Computed values

Task: estimate the DFT-r2SCAN result for Ge5Si7 [#156].
Answer: calculated widest gap near the Fermi level 0.613 eV and calculated gap between filled and empty levels 0.613 eV

Q: What does HSE06@PBE give for β-gallium selenide [#194]?
A: The calculated widest gap near the Fermi level is 1.637 eV and the calculated gap between filled and empty levels is 1.637 eV.
When it is measured, the band gap is 2.0 eV.

Task: estimate the PBE0 result for O at the N position in B2PN [#115] (1 of 8 replaced) (remark: doubtful: the moment doesn't fit the electron count, so bands are partly filled on this k-mesh).
Answer: calculated widest gap near the Fermi level 0.417 eV, calculated gap between filled and empty levels 0.000 eV, net spin moment of the cell 0.750 μB and largest spin moment on one atom 0.123 μB

Q: What does DFT (LDA) give for Cl at the O position (4-fold site) in Ba2SrSn3O9 [#164] (1 of 18 replaced)?
A: The calculated widest gap near the Fermi level is 0.612 eV and the calculated gap between filled and empty levels is 0.000 eV.

Task: estimate the DFT-PBEsol result for As substituting for Te (next to 2 Cd and 2 Zn) in Cd2ZnTe3 [Imm2] (6.67% As).
Answer: calculated widest gap near the Fermi level 0.744 eV and calculated gap between filled and empty levels 0.000 eV

Q: What does LAK give for a neutral Sc-site vacancy (site 2 of 2) in ScInN2 [#2] (calculated in a cell of 24 atoms)?
A: The calculated widest gap near the Fermi level is 1.810 eV and the calculated gap between filled and empty levels is 0.000 eV.

Q: What does DFT-PBEsol give for Ga at the Cd position in α-cadmium indium selenide (1 of 4 replaced)?
A: The calculated widest gap near the Fermi level is 0.772 eV and the calculated gap between filled and empty levels is 0.000 eV.
Experiment gives undoped CdIn2Se4 (α, P-42m) a band gap of 1.51 eV (300 K, indirect, absorption).

Task: estimate the DFT-HSE06 result for neutral Ga on the In site in InGaSSe [#187] (calculated in a cell of 32 atoms).
Answer: calculated widest gap near the Fermi level 1.551 eV and calculated gap between filled and empty levels 1.551 eV

Task: estimate the DFT-r2SCAN result for MgPbO3 [R3c].
Answer: calculated widest gap near the Fermi level 1.341 eV and calculated gap between filled and empty levels 1.341 eV

Q: What does DFT-r2SCAN give for Ge3Sn3N8 [#166]?
A: The calculated widest gap near the Fermi level is 0.911 eV and the calculated gap between filled and empty levels is 0.911 eV.

Task: estimate the HSE06@PBE result for a neutral Ge vacancy in GeSi2O6 [C2] (36-atom cell).
Answer: calculated widest gap near the Fermi level 3.687 eV, calculated gap between filled and empty levels 1.095 eV, net spin moment of the cell 4 μB and largest spin moment on one atom 0.537 μB

Task: estimate the GFN1-xTB (tight binding) result for Cl at the Se position in zirconium diselenide (ZrSe2) [#164] (doped at 1 in 18, biaxially strained by +0.75% in the (0001) plane).
Answer: calculated widest gap near the Fermi level 0.364 eV and calculated gap between filled and empty levels 0.000 eV
Experimentally, undoped ZrSe2 (P-3m1) has a band gap of 1.12 eV (single crystal, optical absorption).

Task: estimate the DFT-PBEsol result for O at the H position in LaH2F [#191] (4.17% O substitution).
Answer: calculated widest gap near the Fermi level 2.435 eV and calculated gap between filled and empty levels 0.000 eV

Task: estimate the DFT-r2SCAN result for Se at the Cl position in antiperovskite Na3OCl (1 of 8 replaced).
Answer: calculated widest gap near the Fermi level 2.745 eV and calculated gap between filled and empty levels 0.000 eV

Task: estimate the DFT-PBEsol result for a neutral He interstitial in Na2CdSiO4 [C2221] (32-atom cell).
Answer: calculated widest gap near the Fermi level 2.528 eV and calculated gap between filled and empty levels 2.528 eV

Q: What does HSE06@PBE give for Bi at the Sb position in antimony sulfoiodide (SbSI) [#62] (1 of 8 replaced)?
A: The calculated widest gap near the Fermi level is 2.218 eV and the calculated gap between filled and empty levels is 2.218 eV.
Experimentally, undoped SbSI (paraelectric, Pnma) has an optical gap of 1.95 eV (300 K, optical absorption edge).

Q: What does rev-vdW-DF2 give for N at the O position (site 6 of 6) in WMoO6 [#11] (4.17% N substitution)?
A: The calculated widest gap near the Fermi level is 0.523 eV and the calculated gap between filled and empty levels is 0.185 eV.

Task: estimate the DFT-HSE06 result for a neutral Ga-on-In antisite (site 2 of 3) in In3Ga2As5 [Cm] (30-atom cell).
Answer: calculated widest gap near the Fermi level 0.411 eV and calculated gap between filled and empty levels 0.411 eV

Task: estimate the HSE06@PBE result for InAlSb2 [P-4m2].
Answer: calculated widest gap near the Fermi level 1.169 eV and calculated gap between filled and empty levels 1.169 eV

Q: What does HSE06+D3(BJ) give for CdZnTe2 [#115]?
A: The calculated widest gap near the Fermi level is 1.883 eV and the calculated gap between filled and empty levels is 1.883 eV.

Task: estimate the DFT-PBEsol result for Ge substituting for Sb (site 1 of 4) in GaAl3Sb4 [R3m] (1 in 16).
Answer: calculated widest gap near the Fermi level 0.568 eV and calculated gap between filled and empty levels 0.000 eV

Q: What does DFT-r2SCAN give for a neutral In-site vacancy in MgInAlO4 [#74] (calculated in a cell of 28 atoms)?
A: The calculated widest gap near the Fermi level is 3.010 eV and the calculated gap between filled and empty levels is 0.000 eV.

Task: estimate the HSE06@PBE result for neutral Ga on the In site (site 1 of 2) in InGa2N3 [#156] (calculated in a cell of 36 atoms).
Answer: calculated widest gap near the Fermi level 1.748 eV and calculated gap between filled and empty levels 1.748 eV

Q: What does DFT-PBEsol give for SnSi4C5 [#156]?
A: The calculated widest gap near the Fermi level is 0.497 eV and the calculated gap between filled and empty levels is 0.497 eV.